Calculated properties

With DFT-HSE06, we obtain for AlRbAsH (P3m1) an electron band mass of 0.19 m₀.
With DFT-PBEsol, we obtain for CaTl2Cl4 (C2/m) a Cl-site bond distance averaged over the first neighbor shell of 2.953 Å.
Calculations on Pd₂SrSiP (I4mm) with PET-OMAD-S (machine-learned potential) (remark: without LO-TO splitting) yield a top zone-centre optical mode of 357 1/cm.
Calculations on HgCa₂O₃ (R-3m) with DFT-r2SCAN yield a hole conductivity effective mass (directional harmonic mean) of 1.144 m₀.
Calculations on Sn₂ZrS₃Se₃ (P3m1) (uniaxial strain ε = -0.75% along [11-20]) with r²SCAN+D3(BJ) (remark: without LO-TO splitting) yield a top zone-centre optical mode of 335 1/cm.
Calculations on Zn₂Ni₃Fe₃C₂ (Fmmm) with WC (remark: doubtful: it includes the strain energy of another functional's geometry) yield a mixing energy relative to Fe₃ZnC and Ni₃ZnC in the Pm-3m structure of 6.813 meV atom⁻¹.
With DFT-HSE06, we obtain for MgSb2 (Immm) a density of states within about 0.2 eV of the Fermi energy of 0.274 states/eV per atom.
With r²SCAN+D3(BJ), we obtain for magnesium aluminate spinel (+2.4% [111] uniaxial strain, lateral dimensions fixed) a lowest optical phonon frequency at Γ (imaginary shown as negative) of 257.3 1/cm, an average ε∞ of 2.914, a n∞ (orientational average) of 1.707 and a birefringence Δn (ne − no) of 0.012. In experiments on unstrained MgAl2O4 (Fd-3m), the electronic permittivity is 2.77 (300 K, infrared reflectance) and the refractive index is 1.72 (mean index).
Calculations on WV₄Ti (F-43m) (-1% (001) biaxial strain) with DFT-PBEsol yield a lowest optical phonon frequency at Γ (imaginary shown as negative) of 156.3 1/cm.
Calculations on Mg₃LiGe₈ (R-3m) with DFT-r2SCAN yield a density of states within about 0.4 eV of the Fermi energy of 0.132 states/eV per atom.
Calculations on AlGaB₂N₄ (Amm2) with optB86b-vdW yield a formation enthalpy of -0.91 eV/atom.
Calculations on In₂CdSiAs₃P (Cm) with r²SCAN+rVV10 yield an electron band mass of 0.07 m₀.